{"formula": "PdGeO₂", "sg": "#166", "case": "-1.2% biaxial strain in the (0001) plane", "xc": "vdW-DF-cx", "density of states within about 0.2 eV of the Fermi level [states/eV per atom]": 0.648, "mean Fermi velocity [10⁵ m/s]": 2.319}
{"formula": "ordered GaSe₀.₇₅S₀.₂₅", "sg": "#156", "case": "+1.8% shear strain between [11-20] and [0001]", "xc": "vdW-DF", "hole mass (harmonic mean over directions) [m_e]": 0.270}
{"formula": "Fe₅Ni₂", "sg": "#12", "case": "+2.4% biaxial strain in the (001) plane", "xc": "DFT (PBE)", "net magnetic moment [μB per atom]": 2.04}
{"formula": "Sr₄Nb₂O₉", "sg": "#164", "case": "on the lattice of Ba4Nb2O9", "xc": "r2SCAN meta-GGA", "remark": "doubtful", "hole mass (harmonic mean over directions) [m_e]": 2.037}
{"formula": "NaLaTiO₄", "sg": "#107", "xc": "SevenNet-l3i5 (machine-learned potential)", "lowest optical phonon at the zone centre (negative if imaginary) [cm⁻¹]": 62.56}
{"formula": "IrCo₂Ga₃", "sg": "#123", "case": "at 9 GPa", "xc": "vdW-DF-C09", "calculated band gap [eV]": 0.00}
{"formula": "ordered Sn₀.₅Ge₀.₅S₀.₂₅Se₀.₇₅", "sg": "#6", "case": "-3% biaxial strain in the (001) plane", "xc": "rev-vdW-DF2", "volume [Å³ per atom]": 23.8}
{"formula": "BaAl2HfO6", "sg": "P4/mmm", "xc": "HSE06@PBE", "calculated band gap [eV]": 3.85}
{"formula": "wurtzite MgTe", "sg": "P63mc", "case": "-1% biaxial strain in the (11-20) plane", "xc": "PET-MAD-S 1.6 (machine-learned potential)", "volume [Å³ per atom]": 33.5, "observed": "unstrained MgTe (P63mc): volume = 32.42 Å³/atom (diffraction)"}
{"formula": "Rb₂KNiF₆", "sg": "#2", "xc": "r2SCAN meta-GGA", "net magnetic moment [μB per atom]": 0.30}
{"formula": "Hf₃Co₅B₂", "sg": "#127", "xc": "DFT (PBE)", "largest spin moment on one atom [μB]": 0.000}
{"formula": "In (indium)", "sg": "#139", "case": "at 1 GPa", "xc": "DFT (PBE)", "density [g/cm³]": 7.112, "mean distance to the nearest neighbour [Å]": 3.328, "change in volume [%]": -2.564, "observed": "In (A6, I4/mmm) at ambient pressure: density = 7.31 g/cm³ (298 K)"}